Simulation summary

At the optB88-vdW level, WMoSe4 (space group Pmmn, #59) shows a mean atomic volume of 21.6 Å³/atom.

At the PBE level, PdAuSn2 (space group P-3m1) shows a density of states within about 0.2 eV of the Fermi energy of 0.334 states/eV per atom and an avg. Fermi velocity v_F of 9.939 10⁵ m/s.

According to PBEsol, the NbSiC2 (11-20) surface (space group P63mc, #186) (8.0 Å film) has a work function of 3.86 eV.

Experimentally, SiC (F-43m) has a formation enthalpy of -65.3 kJ/mol (cubic, beta, 298.15 K). According to r2SCAN, 3C-SiC (space group F-43m) (remark: doubtful: it includes the strain energy of another functional's geometry) has a formation energy per atom of -0.36 eV per atom.

In the lab, BaS (cubic, Fm-3m) shows an ionisation energy of 4.9 eV (298 K, photoelectric threshold). At the PBE0@PBE level, the NaCl-type barium sulfide (110) surface (13.3 Å film) shows an ionisation energy of 4.87 eV.

As measured, MgTa2O6 (P42/mnm) has a volume of 11.38 Å³/atom (diffraction). According to PBEsol, magnesium tantalate (space group P42/mnm, #136) has a mean atomic volume of 11.4 Å³/atom.

According to r2SCAN, the Al_Sn defect in Ge3Sn3N8 (space group R-3m, #166) (1 in 6) has a total spin moment m_s of the cell of 0.971 Bohr magnetons and a max. atomic spin moment m_s of 0.122 Bohr magnetons.

According to PBEsol, the PbZnO2 (010) surface (space group P21/m, #11) (12.9 Å film) (remark: doubtful: the cells may differ in a second way, such as a distortion that only some of them made, so their differences needn't come from the stated change) has an EA of 2.98 eV.

According to r2SCAN, Ga substituting for Cd in HgCdSTe (space group P-4m2) (12.5% Ga) has a unit-cell parameter a of 4.423 Å, a cell length c of 12.35 Å, an average of the 4 shortest interatomic distances from the doping site of 2.501 Å and a volumetric strain based on volume per atom of -0.333 %.

According to PBE, the neutral V_Se defect (5-fold site) in Ni6MnSe8 (space group Fm-3m, #225) (30-atom cell) has a density of states within about 0.4 eV of the Fermi energy of 0.763 states/eV per atom, a spin polarization ratio near the Fermi energy of 5.65 % and a max. atomic spin moment m_s of 2.829 Bohr magnetons.

When Bi (phase not stated) is measured, the mean surface energy is 0.5 J/m² (513 K). At the PBEsol level, the rhombohedral bismuth (11-20) surface (11.3 Å film) shows a surface energy of 0.44 J/m2.

In the lab, BaF2 (Fm-3m) shows a surface energy of 0.28 J/m² (experimental). At the PBE level, the orthorhombic barium fluoride (001) surface (16.0 Å film) shows a surface energy of 0.36 J/m2.

According to SevenNet-l3i5 (machine-learned potential), cadmium germanium nitride (space group R3m, #160) has a B_0 of 127 GPa.

When bulk MoO3 (α, orthorhombic) is measured, the band gap is 3.0 eV (bulk, approximate value). At the rev-vdW-DF2 level, an isolated sheet of molybdenum trioxide-II (2 layers) shows a calculated energy gap of 1.69 eV.

At the PBEsol level, titanium monosilicide (space group Fm-3m, #225) shows a density of states within about 0.2 eV of the Fermi energy of 0.301 states/eV per atom and an avg. Fermi velocity v_F of 3.510 10⁵ m/s.

At the PBE level, the (110) surface of B2 TiRu (space group Pm-3m) (8.7 Å film) shows a mean nearest-neighbor separation of 2.605 Å, a slab thickness d between the centres of the outermost atoms of 6.526 Å and a min. internuclear distance of 2.544 Å.